First-principles data

## dimorphite (tetraarsenic trisulfide)
r²SCAN+rVV10 results
mean atomic volume: 26.5 A^3/atom
experimental value: volume 26.08 Å³/atom (diffraction)

## NaSCN in Pnma
r²SCAN+rVV10 results
mean atomic volume: 18.1 A^3/atom
experimental value: volume 19.36 Å³/atom (diffraction)